Formula & Symmetry & Case & Functional & Remark & Result & observed \\
\hline
Ag3ZnAl6 & P-3m1 & - & LDA & doubtful & DOS within ~0.2 eV of E$_F$ 0.318 states/eV per atom & - \\
WRu$_2$Ni & P4/mmm, No. 123 & +2% uniaxial deformation along [001] & r2SCAN+rVV10 & - & DOS within ~0.2 eV of E$_F$ 0.534 states/eV per atom; mean Fermi velocity ⟨v$_F$⟩ 4.941 10⁵ m/s; strain-induced change in total energy 4.036 meV/atom; uniaxial stress (+ tensile, − compressive) 5.047 GPa & - \\
MgSc$_2$InN & P4/mmm, No. 123 & - & rev-vdW-DF2 & - & DOS within ~0.2 eV of E$_F$ 0.215 states/eV per atom & - \\
SnCSi & P3m1 & - & PBEsol & - & DOS within ~0.2 eV of E$_F$ 0.379 states/eV per atom & - \\
Hf$_3$NbCN$_3$ & P3m1, No. 156 & - & AM05 & - & DOS within ~0.2 eV of E$_F$ 0.222 states/eV per atom & - \\
HfNbV2C4 & P2/m & - & HSE06 & - & DOS within ~0.2 eV of E$_F$ 0.352 states/eV per atom & - \\
Mo4Rh3Pt & Fmm2 & - & LAK & - & DOS within ~0.2 eV of E$_F$ 0.620 states/eV per atom & - \\
D022 TaAl3 & I4/mmm & - & rSCAN & - & DOS within ~0.2 eV of E$_F$ 0.149 states/eV per atom & - \\
Cu$_2$SnS$_3$ & Imm2, No. 44 & (001) biaxial strain, ε$_∥$ = +2%, ε$_⊥$ = 0 & rSCAN & - & DOS within ~0.2 eV of E$_F$ 0.058 states/eV per atom & - \\
IrPt$_5$ & C2/m, No. 12 & - & AM05 & - & DOS within ~0.2 eV of E$_F$ 1.637 states/eV per atom & - \\
PtCoNi2Si2 & P4mm & on the lattice of PtPdNi2Si2 & PBEsol & - & DOS within ~0.2 eV of E$_F$ 0.629 states/eV per atom; spin polarization near E$_F$ -19.87 %; largest on-site spin moment 0.167 Bohr magnetons & - \\
Mg4IrCuSn2 & P-6m2 & - & r²SCAN & - & DOS within ~0.2 eV of E$_F$ 0.239 states/eV per atom & - \\
NbNi$_6$Ga & P$\bar{6}$m2, No. 187 & - & HSE06 & - & DOS within ~0.2 eV of E$_F$ 0.288 states/eV per atom & - \\
fluorite-type NiSi$_2$ & - & (111) biaxial strain, ε$_∥$ = +3.6%, ε$_⊥$ = 0 & r²SCAN & - & DOS within ~0.2 eV of E$_F$ 0.294 states/eV per atom; mean Fermi velocity ⟨v$_F$⟩ 6.812 10⁵ m/s; Drude ħω_p (rms average over x, y and z) 5.594 eV; ħω_p,ab 5.710 eV; Drude plasma energy ħω_p along the c axis 5.354 eV; mean ρ$_0$ × λ over crystal directions 13.03 10⁻¹⁶ Ω m² & unstrained NiSi2 (Fm-3m): plasma energy 4.6 eV (Drude fit to optical constants); unstrained NiSi2 (Fm-3m): plasma energy 4.6 eV \\
Ti$_4$GaSn & P$\bar{6}$m2, No. 187 & - & HSE06 & - & DOS within ~0.2 eV of E$_F$ 0.555 states/eV per atom; Hill shear modulus 72.14 GPa; Hill Young's modulus E$_H$ 182.9 GPa; C$_{11}$ 236.8 GPa; C$_{12}$ 120.7 GPa; C$_{13}$ 50.49 GPa & - \\
MnIn & P6/mmm, No. 191 & uniaxial [11$\bar{2}$0] strain of +2%, laterally clamped & LDA & - & DOS within ~0.2 eV of E$_F$ 1.252 states/eV per atom; spin polarization near E$_F$ -54.52 %; largest on-site spin moment 3.312 Bohr magnetons & - \\
TiRh2Ge2 & I4/mmm & +3% biaxial strain in the (001) plane & PBEsol & - & DOS within ~0.2 eV of E$_F$ 0.706 states/eV per atom; strain-induced change in total energy 21.38 meV/atom; average in-plane stress (tensile positive) 6.790 GPa & - \\
ordered Sn$_{0.4}$Ge$_{0.2}$Si$_{0.4}$ & R$\bar{3}$m, No. 166 & (0001) plane strained biaxially by +1.6% & r2SCAN+SOC & - & DOS within ~0.2 eV of E$_F$ 0.074 states/eV per atom; strain-induced change in total energy 5.167 meV/atom; average in-plane stress (tensile positive) 2.008 GPa & - \\
LuNi$_2$B$_2$C & I4/mmm, No. 139 & +1.5% uniaxial deformation along [001] & r²SCAN & - & DOS within ~0.2 eV of E$_F$ 0.488 states/eV per atom; Drude ħω_p (rms average over x, y and z) 4.815 eV; ħω_p,ab 4.819 eV; Drude plasma energy ħω_p along the c axis 4.807 eV; mean ρ$_0$ × λ over crystal directions 9.525 10⁻¹⁶ Ω m²; basal-plane ρλ 9.712 10⁻¹⁶ Ω m² & LuNi2B2C (I4/mmm): plasma energy 3.3 eV (in the basal plane, at room temperature, by infrared reflectance, on a single crystal); unstrained LuNi2B2C (I4/mmm): plasma energy 4 eV (single crystal), plasma energy 4 eV (quoted from Bommeli et al. 1997) \\
ZrPt2SSe5 & P3m1 & +0.75% uniaxial strain along [0001] & r2SCAN+D3(BJ) & - & DOS within ~0.2 eV of E$_F$ 0.097 states/eV per atom & - \\
Sc2Te & P4/nmm & - & r²SCAN & doubtful: it relaxed to a cell whose proportions differ from the given one's by over 8% & DOS within ~0.2 eV of E$_F$ 0.798 states/eV per atom; Hill shear modulus 26.58 GPa; Hill Young's modulus E$_H$ 62.73 GPa; C$_{11}$ 103.3 GPa; C$_{12}$ 42.85 GPa; C$_{13}$ 19.24 GPa & - \\
CaRhAg & Imma, No. 74 & - & vdW-DF3-opt1 & - & DOS within ~0.2 eV of E$_F$ 0.734 states/eV per atom & - \\
Hf$_2$NbC$_3$ & P$\bar{3}$m1, No. 164 & -0.8% uniaxial deformation along [0001] & r²SCAN & - & DOS within ~0.2 eV of E$_F$ 0.247 states/eV per atom; strain-induced change in total energy 1.049 meV/atom; uniaxial stress (+ tensile, − compressive) -3.707 GPa & - \\
SnTiSe2Te2 & P3m1 & - & r2SCAN+D3(BJ) & - & DOS within ~0.2 eV of E$_F$ 0.271 states/eV per atom & - \\